Computed values

Within r2SCAN0, ferroelectric lithium metatantalate is found to have a computed Eg (direct) of 6.388 eV. In the lab, LiTaO3 (R3c) shows a smallest direct gap of 4.9 eV (298 K).
Within SCAN, HfN4Nb3 in P-6m2, No. 187 is found to have an average DOS within approximately ±0.2 eV of the Fermi level of 0.179 states/eV per atom.
Within PET-OMat-S (machine-learned potential), Ag2Au3Sn in C2/m, No. 12 is found to have a V/N of 19 A^3/atom.
boron nitride (BN) in P-6m2, No. 187 was studied in GFN1-xTB (tight binding), where its computed Eg (direct) equals 3.971 eV. In experiments on BN (hexagonal layered, P63/mmc), the smallest direct gap is 6.36 eV (film, 300 K, photocurrent excitation spectroscopy).